Computed values

Calculations on Bi2Ge2O7 in C2/m with r2SCAN yield an average volume per atom of 14.8 A^3/atom.

With r²SCAN+rVV10, we obtain for P₂S₇ in P1̄ an average volume per atom of 23.9 A^3/atom.

In the lab, LaGaO3 (Pnma) shows a volume of 11.78 Å³/atom (diffraction). With r²SCAN+rVV10, we obtain for orthorhombic LaGaO3 in Pnma an average volume per atom of 11.7 A^3/atom.

As measured, ZnNa2Br4 (Pnma) has a volume of 29.81 Å³/atom (diffraction). Calculations on ZnNa₂Br₄ in Pnma with r²SCAN+rVV10 yield an average volume per atom of 28.7 A^3/atom.

With r²SCAN+rVV10, we obtain for Bi₄As₂S₃ in R3̄m an average volume per atom of 28.0 A^3/atom.

With r2SCAN, we obtain for CuSc₃ in Pnma an average volume per atom of 20.9 A^3/atom.

Experiment gives YB12 (Fm-3m) a volume of 8.11 Å³/atom (diffraction). With r2SCAN, we obtain for yttrium dodecaboride in Fm3̄m an average volume per atom of 8.1 A^3/atom.

With PBEsol, we obtain for Sc₅Si₃ in P6₃/mcm an average volume per atom of 19.1 A^3/atom.